DFT results

hybrid DFT (HSE06) gives Al6PAs3Sb2 in No. 156 (same cell size and shape as Ga6PAs3Sb2) a calculated smallest direct gap of 1.188 eV.
HISS gives Zn3S2Se in No. 186 a calculated smallest direct gap of 3.251 eV.
hybrid DFT (HSE06) gives Mo3Ge2Si4 in No. 21 (same cell size and shape as Ta3Ge2Si4) a calculated smallest direct gap of 0.765 eV.
hybrid DFT (HSE06) predicts that ordered CdS0.6Te0.4 in No. 119 (-2.25% [001] uniaxial strain, lateral dimensions fixed) has a calculated smallest direct gap of 1.426 eV, an energy relative to the unstrained cell of 2.767 meV/atom and a uniaxial stress, positive in tension of -1.363 GPa.
hybrid DFT (HSE06) gives Rb2CaCl2I2 in No. 139 (external pressure of 4.5 GPa) a calculated smallest direct gap of 5.447 eV.
hybrid DFT (HSE06) gives Ca6Se3S2 in No. 12 a calculated smallest direct gap of 0.980 eV.
revM06 predicts that LaYO3 in P-3m1 (at 5 GPa) has a calculated smallest direct gap of 7.277 eV.
hybrid DFT (HSE06) predicts that Ba4Cd2BiAsSb2 in No. 6 has a calculated smallest direct gap of 0.854 eV and a hole mass (harmonic mean over directions) of 0.335 m_e.
BEEF-vdW gives Na2Bi2O2SSe in P4mm a calculated smallest direct gap of 1.270 eV.
HSE06@PBE predicts that LiBeP in No. 129 (uniaxially strained by +0.75% along [001]) has a calculated smallest direct gap of 2.316 eV.
GFN1-xTB (tight binding) gives 3R-molybdenum disulfide (remark: doubtful: it relaxed to a cell whose proportions differ from the given one's by over 8%) a calculated smallest direct gap of 1.378 eV.
r²SCAN0 predicts that BeCd3Te4 in No. 160 has a calculated smallest direct gap of 2.787 eV.
evGW0@r²SCAN predicts that CaClI in No. 12 (+3% [001] uniaxial strain, lateral dimensions fixed) has a calculated smallest direct gap of 6.887 eV.
DFT (r2SCAN) gives ordered Al0.5Ga0.5N in No. 160 a calculated smallest direct gap of 3.066 eV.
GW (G0W0@HSE06) gives MgSc2GeO6 in No. 148 a calculated smallest direct gap of 7.841 eV.
DD-RSH-CAM predicts that GaAl2P3 in No. 156 (-3.6% equibiaxial strain in (0001)) has a calculated smallest direct gap of 3.339 eV.
evGW@r²SCAN gives wolframite-type scandium tantalate (uniaxially strained by -2% along [010]) a calculated smallest direct gap of 6.826 eV.
r²SCAN+D3(BJ) predicts that KBe2BO3F2 in R32 has a calculated smallest direct gap of 6.957 eV. Measurements on KBe2BO3F2 (R32) find an optical gap of 8.43 eV (UV absorption edge).
DFT-PBEsol gives Ag2PbSe2O8 in R-3m a calculated smallest direct gap of 1.852 eV.
GLLB-SC gives nitrogen dioxide in No. 204 (external pressure of 1 GPa) a calculated smallest direct gap of 4.624 eV.
RS-DDH predicts that Zn3Ga2O6 in R3m has a calculated smallest direct gap of 3.447 eV.
HSE03 gives ordered ZnSe0.5Te0.5 in No. 115 (uniaxially strained by +0.5% along [001]) a calculated smallest direct gap of 1.753 eV. In experiments on unstrained ZnSe0.5Te0.5 (alloy, F-43m), the band gap is 2.12 eV.
hybrid DFT (HSE06) predicts that NaCuSe in No. 63 (external pressure of 4 GPa) has a calculated smallest direct gap of 3.013 eV.
B3LYP+SOC gives ordered Mg0.5Hg0.5Te in No. 115 (+1% (001) biaxial strain, out-of-plane dimension fixed) a calculated smallest direct gap of 1.160 eV, an energy relative to the unstrained cell of 1.683 meV/atom and a mean in-plane stress, positive in tension of 0.725 GPa.
RS-DDH gives AgScSiSe4 in I-4 a calculated smallest direct gap of 2.788 eV.
hybrid DFT (HSE06) gives alpha-germanium telluride in No. 160 (uniaxially strained by +1% along [11-20]) a calculated smallest direct gap of 1.068 eV.
vdW-DF3-opt2 gives MgGeSe2 in No. 164 a calculated smallest direct gap of 0.878 eV.
DFT (r2SCAN) gives ordered GaP0.4As0.4Sb0.2 in No. 160 a calculated smallest direct gap of 0.163 eV.
GW (G0W0@r²SCAN) gives cadmium gallium selenide in No. 111 (same cell size and shape as ZnGa2Se4) a calculated smallest direct gap of 2.504 eV. Experimentally, unstrained CdGa2Se4 (I-4) has a smallest direct gap of 2.43 eV (optical absorption).
optB88-vdW gives Ge2Si in Imm2 (-1.5% uniaxial strain along [001]) a calculated smallest direct gap of 0.485 eV.
DFT-PBEsol predicts that ordered Mg0.75Hg0.25S in No. 65 (remark: doubtful: the gap is so narrow that the bands may be crossed or inverted) has a calculated smallest direct gap of 0.132 eV.
HSE12s gives Li4ZrS4 in No. 121 a calculated smallest direct gap of 4.368 eV.